DFT results

HSE06 run on TlGa3Ge4Te4 (Cm, No. 8), free-standing 2D crystal, 2 layers (remark: doubtful: the step to a band edge, which was taken from another method's bands, may not hold here) finished: calculated smallest direct gap = 0.663 eV
HSE06@PBE run on alpha-PbO2-type germanium(IV) oxide (Pbcn, No. 60) finished: calculated smallest direct gap = 3.191 eV [measured: GeO2 (rutile, P42/mnm): band gap 4.68 eV (10 K, optical absorption)]
PBE run on (11-20) ordered In0.5Al0.5As0.5Sb0.5 surface (R3m, No. 160), 4.4 Å film finished: calculated smallest direct gap = 1.533 eV
HSE06@PBE run on Cs2O (dicesium oxide), (11-20)-oriented film, about 8 Å thick finished: calculated smallest direct gap = 1.904 eV
r2SCAN+D3(BJ) run on ordered Hf0.8Ti0.2Se2 (C2/m, No. 12) finished: calculated smallest direct gap = 0.336 eV
HSE06@PBE run on CaH2O2 (P-3m1), sheet, 4 layers finished: calculated smallest direct gap = 5.333 eV
HSE06 run on BN (boron nitride) (P-6m2, No. 187), free-standing 2D crystal, 2 layers finished: calculated smallest direct gap = 5.954 eV [measured: BN (hexagonal (layered), P63/mmc): smallest direct gap 6.42 eV (film, 300 K, photocurrent excitation spectroscopy)]
HSE06@PBE run on HfSSe (P3m1, No. 156), free-standing 2D crystal, 1 layer finished: calculated smallest direct gap = 2.592 eV
HSE03 run on Sb2SeTe2 (R3m, No. 160), free-standing 2D crystal, 3 layers finished: calculated smallest direct gap = 0.297 eV [measured: bulk Sb2SeTe2 (R-3m): band gap 0.34 eV (296 K, optical transmission)]
HSE03 run on GaAl4P5 (R3m) finished: calculated smallest direct gap = 2.897 eV
HSE03 run on (010) Ga3AsN2 surface (Cmc21, No. 36), 8.9 Å film finished: calculated smallest direct gap = 2.016 eV
LDA run on GaAs (gallium monoarsenide), (10-10)-oriented film, about 10 Å thick, with N for the outermost As (remark: doubtful: the gap is so narrow that the bands may be crossed or inverted) finished: calculated smallest direct gap = 0.114 eV
LDA run on ordered In0.25Al0.75N (Cm, No. 8) finished: calculated smallest direct gap = 2.270 eV
rev-vdW-DF2 run on BiSbSe3 (R3m, No. 160), free-standing 2D crystal, 1 layer finished: calculated smallest direct gap = 1.114 eV
PBE run on MgCd2S2Se (P3m1, No. 156) finished: calculated smallest direct gap = 1.402 eV
r2SCAN run on (110) ordered Ge0.5Si0.5O2 surface (C2221, No. 20), 15.2 Å film finished: calculated smallest direct gap = 4.806 eV